Within r2SCAN, CoPt3 (space group Pmmm) is found to have an average DOS within approximately ±0.4 eV of the Fermi level of 1.005 states/eV per atom, an electron spin polarization in an energy window around EF of -25.51 % and a maximum site-projected spin moment of 2.252 μB. As measured, CoPt3 (Pm-3m) has an ordered moment of 1.64 μB (for Co, polarized neutron diffraction).
Li substituting for Ag in hcp Ag (space group P63/mmc) (1 in 36) was studied in PBEsol, where its average DOS within approximately ±0.4 eV of the Fermi level equals 0.290 states/eV per atom.
Within r2SCAN, the point defect K(Ba) in BaMg2AuAg (space group I4mm) (1 out of 5) is found to have an average DOS within approximately ±0.4 eV of the Fermi level of 0.479 states/eV per atom.
TiCu2Al (space group Fm-3m) was studied in PBEsol, where its average DOS within approximately ±0.4 eV of the Fermi level equals 0.443 states/eV per atom.
Within TM, the neutral point defect V(Pt) (site 3 of 4) in Hf2TiPt9 (space group P4/mmm) (24 atoms per supercell) is found to have an average DOS within approximately ±0.4 eV of the Fermi level of 0.434 states/eV per atom.
In substituting for Ga (site 1 of 3) in La2Au3ZnGa4 (space group P-4m2) (1 in 16) was studied in SOGGA, where its average DOS within approximately ±0.4 eV of the Fermi level equals 0.472 states/eV per atom.
The neutral point defect V(B) in CeNi4B (space group P6/mmm) (36 atoms per supercell) was studied in r²SCAN+rVV10, where its average DOS within approximately ±0.4 eV of the Fermi level equals 1.165 states/eV per atom.
Sc3ZnAl2 (space group P4/mmm) was studied in PBEsol, where its average DOS within approximately ±0.4 eV of the Fermi level equals 0.569 states/eV per atom.